Calculated properties

compound; space group; theory; volume [Å³ per atom]; measured
WMoU2B8; Amm2; DFT-PBEsol; 10.2; -
SmTl; Pm-3m; DFT-PBEsol; 29.1; volume = 28.09 Å³/atom (diffraction)
Hf3ZrIr4Sn4; Pm; DFT-r2SCAN; 19.4; -
CoGa2; P4/mmm; PET-OMat-S (machine-learned potential); 15.2; -